Computed values

Formula  Symmetry  Case  observed  Theory  Volume per atom [A^3/atom]
Sc2AlIn  Fm-3m  -  -  r2SCAN meta-GGA  21
TiCu2Al  Fm-3m  +0.8% biaxial strain in the (001) plane  unstrained TiCu2Al (Fm-3m): volume 13.66 Å³/atom (diffraction)  HISS  13
hexagonal Ti₃Ir₂NiAl₃  P-62m  under biaxial strain of +1.5% in the (0001) plane  -  BEEF-vdW  15
Ag2ScGaSe2Te2  C2  -  -  PET-MAD-S 1.6 (machine-learned potential)  29
orthorhombic K₂LiBi  Cmcm  -  -  WC  37
hexagonal Y₂C  P6₃/mmc  -  Y2C (R-3m): volume 22.71 Å³/atom (diffraction)  optPBE-vdW  23
tetragonal MgSm₂Y  P4mm  -  -  SevenNet-l3i5 (machine-learned potential)  31
tetragonal Cs₂SeI₄  I4/mmm  under biaxial strain of -3% in the (001) plane  -  r2SCAN meta-GGA  51